First-principles data

According to the study of doping limits (r2SCAN+rVV10, against HSE06's band edges), PbBi$_2$Se$_4$ (R$\bar{3}$m, #166) has an n-type doping limit below the CBM of 0.02 eV and a p-type doping limit relative to the valence band maximum of 0.25 eV.
At the r²SCAN level, the (010) surface plane of Pd$_8$Au$_2$Tl (C2/m, #12) shows an electron work function of 4.95 eV.
According to r²SCAN, Pr$_3$MgIn$_2$ (P$\bar{3}$m1, #164) has a mass per unit volume of 6.28 g cm⁻³, a formation energy ΔE$_{cp}$ relative to the most competing phases of 19 meV/atom and a density of states at the Fermi level of 0.64 per eV per atom.
At the r²SCAN level, the (110) surface plane of Fe$_2$Pt (I4/mmm, #139) shows an electron work function of 4.65 eV.
At the r²SCAN level, the (1$\bar{1}$0) surface plane of Ag$_2$CuAsO$_4$ (P1, #1) shows a γ$_{surf}$ of 0.48 J m⁻².
According to GGA-PBEsol, Pt$_2$Ga$_3$ (P$\bar{3}$m1, #164) has an E$_{form}$ of -0.61 eV per atom.
At the HSE level, RbTlZrSe3 (P21/m) shows a theoretical min. direct gap of 1.47 eV.
At the r2SCAN0 level, SrCaZr7O16 (R3) shows an average volume per atom of 12.4 Å³ per atom.
According to HSE, orthorhombic perovskite CaZrS$_3$ has a theoretical min. direct gap of 2.03 eV and a theoretical fundamental gap including spin–orbit effects of 2.01 eV.
At the HSE level, KAlTe2 (I4/mcm) shows a theoretical energy band gap of 2.51 eV.
At the r2SCAN+rVV10 level, AgP$_{15}$ (P$\bar{1}$, #2) shows an average volume per atom of 20.3 Å³ per atom.
According to r2SCAN+rVV10, Bi$_{24}$RuSb$_7$S$_{48}$ (P1, #1) (remark: the magnetic order is undecided) has a max. atomic moment of 0.55 μ_B, a saturation magnetization of 0.01 T and an energy of the lowest non-ferromagnetic order relative to the ferromagnetic state of 0.0 meV per magnetic atom.
At the B3LYP level, ScZn$_8$In$_7$P$_8$S$_8$ (R3m, #160) shows a mass per unit volume of 4.04 g cm⁻³ and a formation energy ΔE$_{cp}$ relative to the most competing phases of 78 meV/atom.
At the HSEsol level, Sr32HfV7N32 (P1) shows an E$_{form}$ of -1.04 eV per atom.
According to HSE, Na$_3$TlBr$_6$ (P2$_1$/c, #14) has a theoretical energy band gap of 2.69 eV.
According to r²SCAN, a single vanadium impurity atom in Hf$_2$Ti$_2$N$_3$ (C2/m, #12) has a vanadium heat of solution of 0.33 eV, a ΔH$_{sol}$(V) at saturation of 0.60 eV and a V-induced volume change per dopant atom of -1.9 Å^3.
According to r²SCAN, InAlBiAs (I2$_1$2$_1$2$_1$, #24) has a net spin moment of 0.00 Bohr magnetons per atom.
At the r²SCAN level, ScZr$_7$ (P$\bar{6}$m2, #187) shows a net spin moment of 0.00 Bohr magnetons per atom.
At the HSE06+D3 level, SnTe$_7$S$_{16}$ (R$\bar{3}$m, #166) shows an E$_{form}$ of 0.06 eV per atom.
At the HSE level, CdCl2-type NiCl$_2$ shows a theoretical min. direct gap of 4.35 eV. Measurements on it find a band gap of 4.7 eV (single crystal, 100 K, photoconductivity).
At the r²SCAN level, Ca$_{47}$MoSn$_{16}$O$_{16}$ (I4/mmm, #139) shows a net spin moment of 0.00 Bohr magnetons per atom.
At the the study of adsorption in HSE06+D4 (starting from r2SCAN's structures) level, the (112) surface of BaIr2Zn2 (I4/mmm) shows a ΔE$_{ads}$ of C (HSE06-D4) of 1.58 eV, a ΔE$_{ads}$ of O (HSE06-D4) of 0.38 eV and an E$_{ads}$(C) − E$_{ads}$(O) (HSE06+D4) of 1.206 eV.
At the r²SCAN level, the (10-10) surface of Mg13In3 (P-6m2) shows a γ$_{surf}$ of 0.65 J m⁻².
At the HSEsol level, Sc7In8VSe16 (C2/m) shows a theoretical energy band gap of 0.00 eV.
According to HSE06+D3, Cu3SbTe4 (I-42m) has a net spin moment of 0.00 Bohr magnetons per atom.
At the r2SCAN+rVV10 level, the (20-21) surface of BiSc4Te3 (P-6m2) shows a γ$_{surf}$ of 0.95 J m⁻².
According to HSE, Ca$_4$Ti$_3$SnSi$_4$O$_{20}$ (P$\bar{1}$, #2) has a theoretical energy band gap of 4.95 eV.
According to GGA-PBEsol, Th$_5$Tc$_3$ (P6$_3$/mcm, #193) has a theoretical energy band gap of 0.00 eV.
At the r²SCAN level, BaY4O6 (Cmcm) shows a G of 66 GPa and an elastic modulus (E) of 170 GPa.
According to r²SCAN, Be$_2$Si$_2$As$_3$P (C2, #5) has a mass per unit volume of 3.73 g cm⁻³, a formation energy ΔE$_{cp}$ relative to the most competing phases of 4 meV/atom and a cohesive energy of 3.95 eV per atom.
According to r²SCAN, HfZrCu$_2$Ga$_2$ (Pmc2$_1$, #26) has a theoretical energy band gap of 0.00 eV.
At the r2SCAN+rVV10 level, Cu2CdSiTeS3 (Cm) shows a mass per unit volume of 4.90 g cm⁻³, a formation energy ΔE$_{cp}$ relative to the most competing phases of 52 meV/atom and a cohesive energy of 3.76 eV per atom.